DFT results

r2SCAN run on monoclinic KSe3 (C2, no. 5) finished: mean atomic volume = 34.5 Å³/atom
r2SCAN run on FeRhPtAu5 (Pmm2) finished: mean atomic volume = 16.2 Å³/atom
r2SCAN run on tetragonal HfMgPtZn (P4_2/mmc, no. 131), biaxially strained by +2.4% in the (001) plane finished: mean atomic volume = 17.2 Å³/atom
PBEsol run on orthorhombic InLaNi2 (Amm2, no. 38) finished: mean atomic volume = 18.5 Å³/atom
r2SCAN run on Co4Rh (I4/m), at 8 GPa finished: mean atomic volume = 11.2 Å³/atom
r2SCAN run on tetragonal Cd3Pb2SeTe4 (I4mm, no. 107), P = 6 GPa finished: mean atomic volume = 27.1 Å³/atom
PBEsol run on tetragonal GePtSiV (P4mm, no. 99) finished: mean atomic volume = 14.2 Å³/atom
r2SCAN run on rhombohedral MnO3Ti (R3c, no. 161) finished: mean atomic volume = 10.7 Å³/atom [experiment: MnO3Ti (R-3): volume = 10.89 Å³/atom (diffraction)]
HSE06 run on Cs4In4As3P (P1) finished: mean atomic volume = 35.4 Å³/atom
HSE06 run on 3R-copper aluminum dioxide, +1% axial strain in the [1-100] direction finished: mean atomic volume = 10.0 Å³/atom [experiment: unstrained CuAlO2 (R-3m): volume = 10.04 Å³/atom (diffraction)]
PET-OMat-S (machine-learned potential) run on Fe4Ti3Si (Im-3m), at 15 GPa finished: mean atomic volume = 11.4 Å³/atom
PBEsol run on orthorhombic F12HfSr2Zr (C222, no. 21) finished: mean atomic volume = 13.6 Å³/atom
MACE-MPA-0+D3(BJ) (machine-learned potential) run on Cu2In2S3Te (C2), at 3 GPa finished: mean atomic volume = 22.1 Å³/atom
EAM (force field) run on tetragonal Al8Cu (I4/mmm, no. 139) finished: mean atomic volume = 16.1 Å³/atom
r2SCAN run on tetragonal Al3Co3W2 (P4mm, no. 99) finished: mean atomic volume = 13.0 Å³/atom
PBEsol run on NaSr3Pd (I4mm) finished: mean atomic volume = 41.3 Å³/atom
AM05+U run on double perovskite CrO6SbSr2 (C2/m, no. 12), moments aligned in the same direction finished: mean atomic volume = 12.3 Å³/atom
vdW-DF-cx run on tetragonal AgIn2PSe2 (I-4m2, no. 119) finished: mean atomic volume = 27.6 Å³/atom
r2SCAN run on rhombohedral Br2Cl2CsLu (R3m, no. 160) finished: mean atomic volume = 33.7 Å³/atom
SevenNet-l3i5 (machine-learned potential) run on monoclinic BaO6Sc2Sr3 (C2, no. 5) finished: mean atomic volume = 16.9 Å³/atom
OFR2 run on AuMgBi (P3m1) finished: mean atomic volume = 23.3 Å³/atom
r2SCAN+rVV10+SOC run on hexagonal Al6SrZn4 (P-6m2, no. 187) finished: mean atomic volume = 17.7 Å³/atom
r2SCAN run on rhombohedral O8Zr5 (R-3m, no. 166) finished: mean atomic volume = 13.4 Å³/atom
r2SCAN+rVV10 run on monoclinic nickel hexathiohypodiphosphate (C2/m, no. 12) finished: mean atomic volume = 18.4 Å³/atom
HSE06+D3 run on tetragonal tetraiodomethane (I-42m, no. 121) finished: mean atomic volume = 40.7 Å³/atom
r2SCAN run on CsHgAs3O6 (R3) finished: mean atomic volume = 20.1 Å³/atom
PET-MAD-S 1.6 (machine-learned potential) run on tetragonal CsCu2F6Rb (I422, no. 97), P = 6 GPa finished: mean atomic volume = 13.5 Å³/atom
MACE-MPA-0 (machine-learned potential) run on tetragonal Ni2Si3Zr (I4/mmm, no. 139) finished: mean atomic volume = 14.4 Å³/atom
PET-OMAD-S (machine-learned potential) run on monoclinic Au2Ca5 (C2/c, no. 15), -1.2% axial strain in the [010] direction finished: mean atomic volume = 30.3 Å³/atom [experiment: unstrained Au2Ca5 (C2/c): volume = 31.50 Å³/atom (diffraction)]
r2SCAN run on orthorhombic CaHg3STe3 (Amm2, no. 38) finished: mean atomic volume = 35.2 Å³/atom
HISS run on hexagonal GeHf4Si2Zn (P-6m2, no. 187) finished: mean atomic volume = 19.8 Å³/atom
MACE-MPA-0 (machine-learned potential) run on tetragonal trinickel phosphide, -2.4% axial strain in the [001] direction finished: mean atomic volume = 10.9 Å³/atom [experiment: unstrained Ni3P (I-4): volume = 10.98 Å³/atom (diffraction)]